r2SCAN run on CeHo₅N₆ (cerium holmium nitride) [C2/m, no. 12] finished: atomic volume = 14.5 Å^3/atom
r2SCAN+U+rVV10 run on KLiWBr₆ (potassium lithium tungsten bromide) [P3̄1c, no. 163] finished: atomic volume = 31.3 Å^3/atom
r2SCAN+rVV10 run on Rb3ScS3 [C2/m] finished: atomic volume = 33.4 Å^3/atom
r2SCAN run on Ca(BH4)2 [P42/m] finished: atomic volume = 8.9 Å^3/atom
r2SCAN run on Lu-Ni-Sn compound LuNiSn [Pnma, no. 62] finished: atomic volume = 19.2 Å^3/atom
r2SCAN run on Mn-Pt-Sn compound Mn₃Pt₁₂Sn [P4/mmm, no. 123] finished: atomic volume = 15.3 Å^3/atom
r2SCAN+rVV10 run on TiSnS₃ (titanium tin sulfide) [P2₁/m, no. 11] finished: atomic volume = 21.4 Å^3/atom
r2SCAN+rVV10 run on C₁₆H₁₂N₂O₆Zn [P1̄, no. 2] finished: atomic volume = 10.1 Å^3/atom
r2SCAN run on CsF₂ (cesium fluoride) [I4/mmm, no. 139] finished: atomic volume = 23.0 Å^3/atom
r2SCAN run on K₂BiSi₃O₉ [R3, no. 146] finished: atomic volume = 15.8 Å^3/atom
r2SCAN run on antifluorite diberyllium boride finished: atomic volume = 8.0 Å^3/atom; vs experiment: volume = 8.49 Å³/atom (diffraction)
r2SCAN run on Ta-Rh-In compound TaRh₄In₃ [P4/mmm, no. 123] finished: atomic volume = 16.3 Å^3/atom